| compound | space group | case | functional | calculated band gap [eV] | measured |
|---|---|---|---|---|---|
| trigonal MgZnO2 | P3m1 | (0001)-plane biaxial strain: +3% | GLLB-SC | 3.91 | Mg0.5Zn0.5O (alloy): band gap 4.5 eV (film) |
| orthorhombic HfW2TiO8 | Cmm2 | +1.5% equibiaxial strain in (001), other strain components zero | DFT (r2SCAN) | 0.00 | - |
| rhombohedral GaAlO3 | R32 | - | RPBE | 4.15 | GaAlO3 (alloy, R-3c): band gap 6.45 eV (film, XPS energy-loss onset) |
| Bi2O3 | R-3c | on the lattice of Tl2O3 | HSE03 | 2.27 | unstrained Bi2O3 (P21/c): band gap 2.8 eV (approximate) |
| tetragonal Ag2Zn | I4/mmm | - | DFT-LDA | 0.00 | - |
| trigonal Ti3Se2Te4 | P3m1 | - | vdW-DF | 0.00 | - |
| monoclinic K6Si2O7 | P2_1/c | +2.4% strain applied along the [010] axis | HSE06+D3(BJ)-ATM | 5.23 | - |
| In5GaSbPAs4 | Pm | - | DFT (PBE) | 0.00 | - |
| RuCuAl4 | P4/mmm | -0.75% biaxial strain in the (110) plane | SCAN | 0.00 | - |
| MoAs | P63/mmc | - | AM05 | 0.00 | - |
| trigonal CaMn2As2 | P-3m1 | +2% equibiaxial strain in (0001), other strain components zero | DFT (PBEsol) | 0.00 | - |
| Ta2Nb3C5 | Immm | +1.5% uniaxial strain along [100], other dimensions held | DFT (PBE) | 0.00 | - |